Q: What does rev-vdW-DF2 give for trigonal Hf₃Br₂Cl₄ (space group No. 156) ((0001) biaxial strain, ε = -1.5%)?
A: The electron effective mass is 0.51 m_e.

Task: estimate the DFT-HSE06 result for orthorhombic Sc₂S₂Se (space group No. 71).
Answer: electron effective mass 0.45 m_e

Task: estimate the TASK result for trigonal CaTiN₂ (space group No. 156).
Answer: electron effective mass 2.14 m_e

Task: estimate the DFT-PBEsol result for rhombohedral KAg₂AsCl₆ (space group No. 148).
Answer: electron effective mass 0.93 m_e

Q: What does DFT-r2SCAN give for trigonal Fr₂ZrH₆ (space group No. 164) (remark: doubtful)?
A: The electron effective mass is 1.39 m_e.

Task: estimate the DFT-r2SCAN result for triclinic KAlSeS (space group No. 1).
Answer: electron effective mass 0.31 m_e

Q: What does DFT-PBEsol give for SrHfO3 (space group Cmcm) (-2% uniaxial strain along [100])?
A: The electron effective mass is 0.54 m_e.

Task: estimate the DFT-r2SCAN result for tetragonal BeK₂F₄ (space group No. 121).
Answer: electron effective mass 0.64 m_e

Task: estimate the DFT-PBEsol result for Cu2AlInO4 (space group R-3m).
Answer: electron effective mass 0.64 m_e

Q: What does TASK give for Li3N (space group P6/mmm) (-2.4% biaxial strain in the (0001) plane)?
A: The electron effective mass is 0.35 m_e.

Q: What does MS2 give for orthorhombic YScInN₃ (space group No. 44) (uniaxial strain ε = -1.5% along [001])?
A: The electron effective mass is 0.41 m_e.

Task: estimate the LDA+U+SOC result for TiAlO3 (space group R3m) (remark: doubtful).
Answer: electron effective mass 3.84 m_e

Q: What does vdW-DF-cx give for InGaP2 (space group P3m1) (+0.75% biaxial strain in the (0001) plane)?
A: The electron effective mass is 0.08 m_e.
In experiments on InGaP2 (alloy, F-43m), the electron mass is 0.092 m_e (film, optically detected cyclotron resonance).

Q: What does LAK give for orthorhombic InGaO₃ (space group No. 36)?
A: The electron effective mass is 0.26 m_e.

Task: estimate the rMGGAC result for 4H-SiC (space group P63mc) (+2.4% shear strain between [1-100] and [0001]) (remark: doubtful).
Answer: electron effective mass 0.35 m_e
Experiment gives unstrained SiC (4H, P63mc) an electron mass of 0.36 m_e (300 K).

Task: estimate the DFT-PBEsol result for tetragonal Cd₂TeSO₈ (space group No. 115) (with the lattice vectors of Mg₂TeSO₈).
Answer: electron effective mass 0.53 m_e

Task: estimate the DFT-PBEsol result for Ruddlesden-Popper Sr₂SnO₄ (space group No. 139) (under 1.5 GPa).
Answer: electron effective mass 0.35 m_e

Q: What does DFT-HSE06 give for cubic Ca₃GeO₅ (space group No. 215) ((001) biaxial strain, ε = -0.5%)?
A: The electron effective mass is 0.42 m_e.

Task: estimate the r2SCAN+D3(BJ) result for Ga5Al3TeSe7 (space group P3m1) (-0.75% biaxial strain in the (0001) plane).
Answer: electron effective mass 0.53 m_e

Task: estimate the DFT-PBEsol result for trigonal SrPbH₂O₂ClBr (space group No. 156) (uniaxial strain ε = +1.6% along [112̄0]).
Answer: electron effective mass 0.46 m_e

Q: What does DFT-HSE06 give for Li4OBr2 (space group I4/mmm) (+2% biaxial strain in the (110) plane)?
A: The electron effective mass is 0.42 m_e.

Q: What does DFT-HSE06 give for cubic ErOH (space group No. 216) (remark: doubtful)?
A: The electron effective mass is 4.54 m_e.

Q: What does DFT-HSE06 give for cubic PbSrAsSbO₆ (space group No. 216)?
A: The electron effective mass is 0.26 m_e.

Task: estimate the WC result for rhombohedral Li₆MoO₆ (space group No. 148).
Answer: electron effective mass 1.80 m_e

Task: estimate the DFT-PBEsol result for scheelite-type KTcO₄ ((001) biaxial strain, ε = -0.8%).
Answer: electron effective mass 2.52 m_e

Task: estimate the r2SCAN+D4 result for triclinic C₂₈H₂₄N₂O₄S₄ (space group No. 2).
Answer: electron effective mass 2.21 m_e

Task: estimate the DFT-PBEsol result for orthorhombic NaIn₂Cl₃ (space group No. 71).
Answer: electron effective mass 0.41 m_e

Q: What does DFT-r2SCAN give for tetragonal Na₂TlNbO₄ (space group No. 121)?
A: The electron effective mass is 0.65 m_e.

Task: estimate the DFT-PBEsol result for rhombohedral Mg₂ZrTiO₆ (space group No. 146) ((112̄0) plane strained biaxially by +2.4%, remaining dimensions unchanged) (remark: doubtful).
Answer: electron effective mass 3.54 m_e

Q: What does DFT-PBEsol give for monoclinic BaSrNb₄O₁₂ (space group No. 10) ((100) plane strained biaxially by +2.4%, remaining dimensions unchanged)?
A: The electron effective mass is 0.76 m_e.

Task: estimate the DFT-r2SCAN result for orthorhombic Bi₂TeO₆ (space group No. 64).
Answer: electron effective mass 0.48 m_e

Q: What does DFT-r2SCAN give for monoclinic Pb₃Mg₂S₅ (space group No. 12)?
A: The electron effective mass is 0.27 m_e.